When InAlPSb [Pmc2_1] is calculated with r2SCAN+SOC, the computed maximum bandgap in the neighbourhood of the Fermi energy is 0.803 eV and the computed occupied-unoccupied gap is 0.803 eV. When Na2HgSe2 [I4/mmm] is calculated with DD-r2SCANH, the computed maximum bandgap in the neighbourhood of the Fermi energy is 2.620 eV and the computed occupied-unoccupied gap is 2.620 eV. We ran hybrid DFT (HSE06) on a neutral iodine-site vacancy (VI) (4-fold site) in Ba4BiI5 [Immm] (30-atom host supercell) and found that its computed maximum bandgap in the neighbourhood of the Fermi energy is 1.224 eV, its computed occupied-unoccupied gap is 0.358 eV, its total magnetization of the cell is 1 μB and its largest single-site spin moment (m_max) is 0.037 μB. We ran hybrid DFT (HSE06) on 2H delafossite AgAlO2 and found that its computed maximum bandgap in the neighbourhood of the Fermi energy is 2.863 eV and its computed occupied-unoccupied gap is 2.863 eV. In experiments on AgAlO2 (β, cristobalite type), the band gap is 2.83 eV. When N substituting for O (site 2 of 5) in Gd2SiO5 [P21/c] (1 in 20) is calculated with B1WC (remark: doubtful), the computed maximum bandgap in the neighbourhood of the Fermi energy is 3.191 eV, the computed occupied-unoccupied gap is 1.997 eV, the total magnetization of the cell is 55 μB and the largest single-site spin moment (m_max) is 6.838 μB. As measured, undoped Gd2SiO5 (monoclinic, P21/c) has a band gap of 5.95 eV (single crystal). We ran hybrid DFT (HSE06) on a bismuth dopant on a lead site (BiPb) (site 2 of 5) in Pb5Sn2Se2Te5 [Cm] (on 1 of 15 sublattice sites) and found that its computed maximum bandgap in the neighbourhood of the Fermi energy is 0.547 eV and its computed occupied-unoccupied gap is 0.000 eV. When a silicon dopant on a gallium site (SiGa) (site 1 of 3) in Sc2In3Ga3N8 [P3m1] (on 1 of 12 sublattice sites) is calculated with hybrid DFT (HSE06) (remark: doubtful: the k-mesh, or the interpolation on it, may be too coarse), the computed maximum bandgap in the neighbourhood of the Fermi energy is 1.520 eV. We ran DFT (r2SCAN) on neutral interstitial hydrogen (H_i) in natisite-type Na2TiGeO5 (36-atom host supercell) and found that its computed maximum bandgap in the neighbourhood of the Fermi energy is 3.817 eV and its computed occupied-unoccupied gap is 0.048 eV. When Bi2MnNiO6 [P2_1/c] is calculated with BEEF-vdW, the computed maximum bandgap in the neighbourhood of the Fermi energy is 0.532 eV and the computed occupied-unoccupied gap is 0.532 eV. When Se2S [P2_1] is calculated with B3PW91, the computed maximum bandgap in the neighbourhood of the Fermi energy is 2.669 eV and the computed occupied-unoccupied gap is 2.669 eV. When a manganese dopant on a copper site (MnCu) in Ba2ThCu2S5 [C2/m] (on 1 of 6 sublattice sites) is calculated with hybrid DFT (HSE06), the computed maximum bandgap in the neighbourhood of the Fermi energy is 1.274 eV, the computed occupied-unoccupied gap is 0.276 eV, the total magnetization of the cell is 4 μB and the largest single-site spin moment (m_max) is 4.202 μB. In the lab, undoped Ba2ThCu2S5 (C2/m) shows a band gap of 1.86 eV (single crystal, single-crystal optical measurement). When a neutral silver-site vacancy (VAg) in YAgS2 [C2/m] (32-atom host supercell) is calculated with r2SCAN+D3(BJ), the computed maximum bandgap in the neighbourhood of the Fermi energy is 2.250 eV and the computed occupied-unoccupied gap is 0.000 eV. When Sb substituting for S in SO3 [P21/c] (25% Sb) is calculated with DD-RSH-CAM (remark: doubtful), the computed maximum bandgap in the neighbourhood of the Fermi energy is 6.800 eV. When Cl substituting for N (site 1 of 2) in orthorhombic BeSiN2 [Pna21] (12.5% Cl) is calculated with hybrid DFT (HSE06), the computed maximum bandgap in the neighbourhood of the Fermi energy is 2.422 eV and the computed occupied-unoccupied gap is 2.422 eV. When a lead dopant on a bismuth site (PbBi) in SrBi2Al2O7 [R32] (on 1 of 8 sublattice sites) is calculated with hybrid DFT (HSE06), the computed maximum bandgap in the neighbourhood of the Fermi energy is 2.811 eV, the computed occupied-unoccupied gap is 1.638 eV, the total magnetization of the cell is 1 μB and the largest single-site spin moment (m_max) is 0.178 μB. When NaHCN2 [Pbcm] is calculated with DFT-LDA, the computed maximum bandgap in the neighbourhood of the Fermi energy is 3.844 eV and the computed occupied-unoccupied gap is 3.844 eV. We ran DSH on CdHg4Zn3S8 [P3m1] and found that its computed maximum bandgap in the neighbourhood of the Fermi energy is 1.418 eV and its computed occupied-unoccupied gap is 1.418 eV. We ran HSE06+D3(BJ) on Cu substituting for Hg in HgAt2 [P42/nmc] (1 in 8) and found that its computed maximum bandgap in the neighbourhood of the Fermi energy is 1.056 eV and its computed occupied-unoccupied gap is 0.000 eV. We ran hybrid DFT (HSE06) on Sn substituting for As (site 2 of 2) in Ti3Ni4As4 [I-42m] (1 in 12) (remark: doubtful: the run may have ended in a false, metastable or unconverged electronic or spin state) and found that its computed maximum bandgap in the neighbourhood of the Fermi energy is 0.552 eV, its computed occupied-unoccupied gap is 0.000 eV, its total magnetization of the cell is 0.500 μB and its largest single-site spin moment (m_max) is 0.094 μB. When a magnesium dopant on a bismuth site (MgBi) (next to 3 S and 3 Te) in Bi3Sb3S4Te5 [P1] (on 1 of 6 sublattice sites) is calculated with BEEF-vdW, the computed maximum bandgap in the neighbourhood of the Fermi energy is 0.548 eV and the computed occupied-unoccupied gap is 0.000 eV. We ran hybrid DFT (HSE06) on As substituting for Sb in InAl3Sb4 [I-42m] (6.25% As) and found that its computed maximum bandgap in the neighbourhood of the Fermi energy is 1.470 eV and its computed occupied-unoccupied gap is 1.470 eV. We ran DSH on In substituting for Ti in SrTiSi2O7 [Cmcm] (1 in 4) and found that its computed maximum bandgap in the neighbourhood of the Fermi energy is 6.456 eV, its computed occupied-unoccupied gap is 6.456 eV, its total magnetization of the cell is 1 μB and its largest single-site spin moment (m_max) is 0.904 μB. We ran DFT (r2SCAN) on a tungsten dopant on a copper site (WCu) in wurtz-stannite MgCu2SiS4 (on 1 of 8 sublattice sites) and found that its computed maximum bandgap in the neighbourhood of the Fermi energy is 0.644 eV and its computed occupied-unoccupied gap is 0.542 eV. Measurements on undoped MgCu2SiS4 (orthorhombic, Pmn21) find a band gap of 3.2 eV. When a neutral H interstitial in ZrVO4 [P2/c] (24-atom cell) is calculated with r2SCAN+D3(BJ)-ATM, the computed maximum bandgap in the neighbourhood of the Fermi energy is 1.555 eV and the computed occupied-unoccupied gap is 0.088 eV. When a silicon dopant on a germanium site (SiGe) in kesterite Cu2ZnGeS4 [I-4] (on 1 of 4 sublattice sites) is calculated with DFT (r2SCAN), the computed maximum bandgap in the neighbourhood of the Fermi energy is 1.186 eV and the computed occupied-unoccupied gap is 1.186 eV. As measured, undoped Cu2ZnGeS4 (I-4) has a band gap of 2.11 eV (10 K, optical transmission). We ran hybrid DFT (HSE06) on a cadmium dopant on an aluminum site (CdAl) (next to 2 As and 2 Sb) in GaAl3As3Sb [Amm2] (on 1 of 12 sublattice sites) and found that its computed maximum bandgap in the neighbourhood of the Fermi energy is 0.246 eV and its computed occupied-unoccupied gap is 0.000 eV. When Zr3Ni4Sb2As2 [Fmm2] is calculated with DFT-LDA, the computed maximum bandgap in the neighbourhood of the Fermi energy is 0.488 eV and the computed occupied-unoccupied gap is 0.488 eV. When AgBi2S3F [P2_1/m] is calculated with DFT (PBEsol), the computed maximum bandgap in the neighbourhood of the Fermi energy is 0.490 eV and the computed occupied-unoccupied gap is 0.490 eV. When a neutral B interstitial in RbMgBO3 [P213] (24-atom cell) is calculated with DD-RSH-CAM, the computed maximum bandgap in the neighbourhood of the Fermi energy is 4.561 eV, the computed occupied-unoccupied gap is 3.861 eV, the total magnetization of the cell is 1 μB and the largest single-site spin moment (m_max) is 0.123 μB. We ran DFT (PBEsol) on a neutral S vacancy (site 2 of 6) in Cd4HgZnS6 [P3m1] (36-atom cell) and found that its computed maximum bandgap in the neighbourhood of the Fermi energy is 0.693 eV and its computed occupied-unoccupied gap is 0.693 eV. We ran r2SCAN+D3(BJ)-ATM on Mg substituting for Al in Ga2AlAsSb2 [Cm] (1 in 6) and found that its computed maximum bandgap in the neighbourhood of the Fermi energy is 0.621 eV and its computed occupied-unoccupied gap is 0.000 eV. When a rhodium dopant on a silicon site (RhSi) in cubic CaSiO3 perovskite (on 1 of 8 sublattice sites) is calculated with PBEsol+SOC, the computed maximum bandgap in the neighbourhood of the Fermi energy is 2.013 eV and the computed occupied-unoccupied gap is 0.000 eV.